{"compound": "BaCo2F6", "space_group": "P-31m", "method": "HSE12", "remark": "doubtful: the run may have ended in a false, metastable or unconverged electronic or spin state", "computed bandgap energy [eV]": 3.0}
{"compound": "CaRuFeP2", "space_group": "I-4m2", "method": "r²SCAN+SOC", "computed bandgap energy [eV]": 0.0}
{"compound": "AgZn5", "space_group": "Cmmm", "system": "biaxially strained by +2.4% in the (001) plane", "method": "vdW-DF-cx", "computed bandgap energy [eV]": 0.0}
{"compound": "V2CrC2", "space_group": "Cmc21", "method": "WC", "computed bandgap energy [eV]": 0.0}
{"compound": "NbTe2", "space_group": "P-6m2", "system": "uniaxial strain ∥ [1-100]: -2%", "experiment": "unstrained NbTe2 (phase not stated): band gap 0 eV (metallic, no gap)", "method": "HISS", "computed bandgap energy [eV]": 0.0}
{"compound": "ScVTa2O8", "space_group": "P2", "system": "biaxially strained by -3% in the (001) plane", "method": "hybrid DFT (HSE06)", "computed bandgap energy [eV]": 2.8}
{"compound": "HfTa2Te6", "space_group": "C2/m", "system": "at 2 GPa", "method": "r²SCAN+D3(BJ)", "computed bandgap energy [eV]": 0.0}
{"compound": "Ta5V3N8", "space_group": "Amm2", "method": "DFT (PBEsol)", "computed bandgap energy [eV]": 0.0}
{"compound": "MgTe", "space_group": "Fm-3m", "system": "+1% uniaxial strain along [001]", "experiment": "unstrained MgTe (phase not stated): band gap 3.5 eV (approximate)", "method": "mBEEF", "computed bandgap energy [eV]": 0.9}
{"compound": "KBi2NbSe6", "space_group": "C2/m", "method": "r²SCANh", "remark": "doubtful", "computed bandgap energy [eV]": 0.7}
{"compound": "NaFeP", "space_group": "P4/nmm", "system": "at 1.5 GPa", "method": "r²SCAN-L", "computed bandgap energy [eV]": 0.0}
{"compound": "SnC", "space_group": "P3m1", "method": "DFT (PBEsol)", "computed bandgap energy [eV]": 0.0}
{"compound": "urea phase IV (CH4N2O)", "method": "RS-DDH", "computed bandgap energy [eV]": 9.0}
{"compound": "TiIr2", "space_group": "Pnma", "method": "r²SCAN+D3(BJ)-ATM", "computed bandgap energy [eV]": 0.0}
{"compound": "C28F14S2", "space_group": "P-1", "method": "DD-RSH-CAM", "computed bandgap energy [eV]": 3.5}
{"compound": "SbAlO3", "space_group": "R3m", "method": "hybrid DFT (HSE06)", "computed bandgap energy [eV]": 4.3}
{"compound": "ordered Cd0.75Zn0.25S0.75Se0.25", "space_group": "R3m", "system": "constrained to the Pb3ZnS3Se lattice", "method": "DFT (r2SCAN)", "computed bandgap energy [eV]": 0.6}
{"compound": "ZnInF6", "space_group": "R-3", "system": "uniaxial strain ∥ [0001]: +2.4%", "method": "DFT (r2SCAN)", "computed bandgap energy [eV]": 0.0}
{"compound": "Sr2Ta2O7", "space_group": "Cmc21", "system": "+3% biaxial strain in the (001) plane, other dimensions held", "experiment": "unstrained Sr2Ta2O7 (Cmcm): band gap 4.6 eV", "method": "DFT (r2SCAN)", "computed bandgap energy [eV]": 3.3}
{"compound": "RuTiTaO6", "space_group": "P42nm", "method": "PBEsol+DMFT", "computed bandgap energy [eV]": 0.8}
{"compound": "Pt2Al", "space_group": "Pmma", "system": "biaxially strained by +3% in the (001) plane", "method": "r²SCAN+rVV10", "computed bandgap energy [eV]": 0.0}
{"compound": "Co3PdTe8", "space_group": "C2/m", "system": "uniaxial strain ∥ [010]: -0.8%", "method": "DFT (PBEsol)", "computed bandgap energy [eV]": 0.0}
{"compound": "ordered Ni3Te0.5Se3.5", "space_group": "Cm", "system": "constrained to the Pd6TeSe7 lattice", "method": "hybrid DFT (HSE06)", "computed bandgap energy [eV]": 0.0}
{"compound": "C6H22Cl4N2Sn", "space_group": "P-1", "method": "r²SCAN+D3(BJ)", "computed bandgap energy [eV]": 5.0}
{"compound": "Sn4Si9C", "space_group": "Cm", "system": "+0.8% uniaxial strain along [001]", "method": "DFT (r2SCAN)", "computed bandgap energy [eV]": 0.0}
{"compound": "H4Pb2CuO4Br2", "space_group": "P4mm", "method": "PBEsol+DMFT", "computed bandgap energy [eV]": 3.3}
{"compound": "RbIF", "space_group": "I4/mmm", "method": "DFT (LDA)", "computed bandgap energy [eV]": 1.3}
{"compound": "ordered Rb0.8K0.2I", "space_group": "Immm", "method": "hybrid DFT (HSE06)", "computed bandgap energy [eV]": 4.9}
{"compound": "LaCoIr", "space_group": "Imma", "method": "BLYP", "computed bandgap energy [eV]": 0.0}
{"compound": "ordered Zr0.75Ti0.25As", "space_group": "P3m1", "system": "at 7.5 GPa", "method": "HSE12", "computed bandgap energy [eV]": 0.0}
{"compound": "Lu2C2N4O", "space_group": "C2/c", "system": "under biaxial strain of -1.5% in the (001) plane, other dimensions fixed", "method": "hybrid DFT (HSE06)", "computed bandgap energy [eV]": 4.9}
{"compound": "C14H14B2N2O12Pt", "space_group": "P-1", "system": "at 1.5 GPa", "method": "DSH", "computed bandgap energy [eV]": 5.0}